First-principles data

NaLi2Mg2F7 (space group I4/mmm) | r2SCAN meta-GGA | theoretical least direct gap 7.96 eV
orthorhombic Na3VOS3 (space group Cmc21) | GGA-PBE | formation energy -1.4 eV per atom
orthorhombic Ra2SiS4 (space group Pnma) | r2SCANh | theoretical least direct gap 4.27 eV | theoretical band gap with spin-orbit coupling 4.25 eV | density 4.97 g/cm³ | energy above competing phases 16 meV/atom
KFe3O5 (space group C2/m) | r2SCAN+U | net magnetic moment 0.0 μB per atom
LiBO2 (space group Pna21) | G₀W₀@r2SCAN | least direct gap by G0W0 from r2SCAN 11.99 eV | excess of the least direct gap over the band gap by G0W0 from r2SCAN 0.40 eV [experimental value: LiBO2 (P21/c): optical gap 7.56 eV (vacuum-UV transmission cutoff)]
Mn3Co3Ge2S (space group P-62m) | GGA-PBE | formation energy -0.2 eV per atom
tetragonal SrCrAcO4 (space group I4mm) | r2SCAN+U | net magnetic moment 0.0 μB per atom
hexagonal Cs4I2O9 (space group P-6m2), NSP calculation | GGA-PBE | density 4.50 g/cm³ | cohesive energy 3.20 eV/atom
orthorhombic Ba2Pt2Sn (space group Fdd2) | r2SCAN meta-GGA | density 9.28 g/cm³ | energy above competing phases 44 meV/atom | cohesive energy 4.63 eV/atom | states at Fermi level 0.15 per eV per atom
PdS2 (space group P-1), no spin | HSE06+D3 | theoretical band gap 1.5 eV [experimental value: PdS2 (Pbca): band gap 0.7 eV]
CrV2N3 (space group R-3m) | GGA-PBE | formation energy -0.9 eV per atom
trigonal Ta5C4 (space group P-3m1) | GGA-PBE | volume 12 Å³ per atom
tetragonal BaCu2S2 (space group I4/mmm) | HSE06 hybrid DFT | theoretical band gap 1.5 eV [experimental value: BaCu2S2 (phase not stated): band gap 2.3 eV]
clinopyroxene ZnSiO3 (space group C2/c) | r2SCAN meta-GGA | volume 11 Å³ per atom [experimental value: volume 11.05 Å³/atom (diffraction)]
lonsdaleite Ge | r2SCAN meta-GGA | density 5.28 g/cm³ | energy above competing phases 16 meV/atom | cohesive energy 3.86 eV/atom [experimental value: Ge (diamond, Fd-3m): density 5.3267 g/cm³ (300 K), cohesive energy 3.85 eV per atom (0 K)]
monoclinic Rb4CO2(C2O4)2 (space group P2/m) | r2SCAN meta-GGA | formation energy -1.6 eV per atom
double perovskite La2MgMnO6 | r2SCAN+U | shear modulus 90 GPa | Young's modulus 227 GPa
orthorhombic Tl3MoCl5 (space group Cmcm) | r2SCAN+U+rVV10 | largest atomic moment 2.84 μB | magnetisation 0.00 T | lead of parallel spins over the best other order -41 meV per magnetic atom
hexagonal Hf3B4C (space group P63/mmc) | r2SCAN meta-GGA | net magnetic moment 0.0 μB per atom
B2 YMg (space group Pm-3m) | GGA-PBE | density 3.42 g/cm³ | energy above competing phases -24 meV/atom | cohesive energy 2.95 eV/atom | states at Fermi level 1.42 per eV per atom
orthorhombic RbBi3O4Cl2 (space group Amm2) | HSE06 hybrid DFT | theoretical band gap 3.6 eV
tetragonal MnCrO4 (space group I41md) | r2SCAN meta-GGA | net magnetic moment 0.8 μB per atom [experimental value: Mn0.5Cr0.5O2 (alloy, orthorhombically distorted rutile, CaCl2 type, Pnnm): saturation moment per atom 0.107 μB]
monoclinic BaSiP2 (space group C2/c) | r2SCAN+rVV10 | net magnetic moment 0.0 μB per atom
KOH·5H2O (space group Cmm2) | r2SCAN+rVV10 | volume 7 Å³ per atom
CaFe3O(PO4)3 (space group P21/m) | r2SCAN+U | density 3.52 g/cm³ | energy above competing phases -8 meV/atom
CdCl2-type NiCl2 (space group R-3m), element: Ni | r2SCAN+U+V (U and V by linear response) | largest moment of an atom by r2SCAN+U+V 1.74 μB
monoclinic LiFeCl4 (space group P21/c) | r2SCAN+U+rVV10 | density 2.78 g/cm³ | energy above competing phases 36 meV/atom
monoclinic BaLaMgTaO6 (space group P21/m) | r2SCAN meta-GGA | net magnetic moment 0.0 μB per atom
tetragonal La2MgAg4In (space group P4/mmm) | r2SCAN meta-GGA | formation energy -0.3 eV per atom
monoclinic (C4H6N2Br)Br (space group P21/m) | r2SCAN+D4 | net magnetic moment 0.0 μB per atom
Zr2Mo3Co (space group R-3m) | r2SCAN meta-GGA | density 8.51 g/cm³ | energy above competing phases 83 meV/atom | cohesive energy 5.59 eV/atom | states at Fermi level 0.80 per eV per atom
FeCrO4 (space group Cmcm) | r2SCAN meta-GGA | net magnetic moment 0.7 μB per atom